Within DFT (r2SCAN), LaYSc6 in P-6m2 is found to have an imaginary dielectric function ε2 (interband only) at 3 eV of 8.5 and an imaginary dielectric function ε2 (interband only) at 5 eV of 5.0.
Within r2SCAN+U+rVV10, NiHCl4 in P-1 is found to have a minimum hydrogen–chlorine bond distance d_min of 1.30 Å, a shortest Cl–Cl bond length of 2.11 Å and a minimum nickel–chlorine bond distance d_min of 2.32 Å.
Within r2SCAN+rVV10, C15H9Br2NO3 in P-1 is found to have a hole eff. mass (19° from c) of 5.5 mₑ, a hole mass mh at 20 degrees from [11−1] of 9.5 mₑ and a hole mass mh at 19 degrees from [1−10] of 12 mₑ.
Cr2La2RaO7 in I4/mmm, tetragonal was studied in r2SCAN+U, where its conduction-band effective mass parallel to the ab plane equals 0.74 mₑ and its me* along c equals 6.5 mₑ.
C14H14Cl2HgN2O in P-1 was studied in r2SCAN+rVV10, where its average volume per atom equals 10.8 Å³ per atom. Measurements on it find a volume of 11.55 Å³/atom (293 K, diffraction).
UCs2Br5F in Cm, monoclinic was studied in r2SCAN+U shifted to the HSE06 gap, where its n(589 nm) for E ⊥ bc equals 1.72, its nb(589 nm) equals 1.74 and its index of refraction for c-polarized light (589 nm) equals 1.74.
LaRu2GeN in Cmcm was studied in hybrid DFT (HSE06), where its calculated bandgap energy equals 0.00 eV.
Within DFT (r2SCAN), Rb2Y2BiO6 in C2/m is found to have a m*_DOS (electrons) of 1.3 mₑ, an effective DOS Nc (T = 300 K) of 3.8e+19 per cm³, a CB1–CB2 separation within the CBM spin channel of 3.63 eV, a ΔE from CBM to opposite-spin CBM of 3.53 eV, a hole effective mass mh* of 5.7 mₑ and a density of states effective mass of holes of 10 mₑ.
Rh2Ni5Cr2 in C2/m, monoclinic was studied in DFT (r2SCAN), where its C46 equals 0.5 GPa.
Within r2SCAN+U, SrFe3P4O14 in P2_1/c, monoclinic is found to have a net magnetization of 0.00 μB per atom.
Within r2SCAN shifted to the HSE06 gap, Li2PbSiSe4 in Cm is found to have a refractive index n for 589 nm light polarised at 56° to the c axis of 2.97, a refractive index at 589 nm in a direction 16° from the a axis of 3.04 and a nb(589 nm) of 3.10.
Within r2SCAN+rVV10, Y6GeSi2Te3 in C2/m is found to have an average QTAIM atomic volume of Y of 16.5 Å3, an average QTAIM atomic volume of Ge of 35.6 Å3, an average QTAIM atomic volume of Si of 35.5 Å3 and an average QTAIM atomic volume of Te of 40.6 Å3.
Pb2As3O6Br in P2_1/m, monoclinic was studied in DFT (r2SCAN), where its average Bader charge of Pb equals 1.42 e, its average Bader charge of As equals 1.76 e, its average Bader charge of O equals -1.24 e and its average Bader charge of Br equals -0.71 e.
Within DFT (r2SCAN), TiBa2OF6 in Cc, monoclinic is found to have a Ba 5p PDOS per atom integrated over occupied states of 5.9, a VBM-referenced center of mass of the occupied Ba 5p partial DOS of -9.02 eV, a Ti 3d PDOS per atom integrated over occupied states of 1.9, a VBM-referenced center of mass of the occupied Ti 3d partial DOS of -2.87 eV, an O 2p PDOS per atom integrated over occupied states of 4.9 and a VBM-referenced center of mass of the occupied O 2p partial DOS of -0.92 eV.
NaBaVO4 in Cmcm was studied in DFT (r2SCAN), where its electron effective mass along the a axis equals 1.4 mₑ, its me* along c equals 2.6 mₑ and its b-axis electron effective mass equals 2.9 mₑ.
Within hybrid DFT (HSE06), Eu2(C2O4)(HPO3)2·4H2O in P-1 is found to have a calculated bandgap energy of 3.27 eV.
ScPd8Bi2 in C2/m was studied in DFT (r2SCAN), where its imaginary dielectric function ε2 (interband only) at 0.5 eV equals 78, its imaginary dielectric function ε2 (interband only) at 0.75 eV equals 56, its imaginary dielectric function ε2 (interband only) at 1 eV equals 38, its imaginary dielectric function ε2 (interband only) at 1.25 eV equals 31, its imaginary dielectric function ε2 (interband only) at 1.5 eV equals 29 and its imaginary dielectric function ε2 (interband only) at 2 eV equals 23.
ZnRh4Fe3 in R-3m, rhombohedral was studied in DFT (r2SCAN), where its wavelength of the dip in R(λ) equals 600 nm and its dip reflectance equals 57 %.
Pd9Fe2Cr in P4/mmm, tetragonal was studied in DFT (r2SCAN), where its average Bader charge of Cr equals 1.00 e, its average Bader charge of Fe equals 0.85 e and its average Bader charge of Pd equals -0.30 e.
GaCu2Sc6 in Immm, orthorhombic was studied in DFT (r2SCAN), where its average volume per atom equals 20.3 Å³ per atom.
Au2Pd2V in I4/mmm, tetragonal was studied in DFT (r2SCAN), where its Drude plasma frequency equals 4.73 eV, its square root of the mean-square Fermi velocity equals 4.34 ×10⁵ m/s, its ρ0λ product equals 10.9 ×10⁻¹⁶ Ω m², its ħω_p,min equals 3.33 eV, its max. plasma freq. equals 5.30 eV and its ρλ product along the best axis equals 8.85 ×10⁻¹⁶ Ω m².
Within DFT (r2SCAN), PtPdCa2 in P4/mmm, tetragonal is found to have a C11 of 111 GPa, a C12 of 43.9 GPa, a C13 of 57.6 GPa, a C33 of 98.2 GPa, a C44 of 33.4 GPa and a C66 of 17.5 GPa.
Within DFT (r2SCAN), Ni3BaAs3 in Pm-3n, cubic is found to have an imaginary dielectric function ε2 (interband only) at 0.5 eV of 61, an imaginary dielectric function ε2 (interband only) at 0.75 eV of 47, an imaginary dielectric function ε2 (interband only) at 1 eV of 34, an imaginary dielectric function ε2 (interband only) at 1.25 eV of 34, an imaginary dielectric function ε2 (interband only) at 1.5 eV of 31 and an imaginary dielectric function ε2 (interband only) at 2 eV of 9.4.
Within r2SCAN+U, Li7Mn5O12 in P-1 is found to have an E_f of -2.17 eV per atom.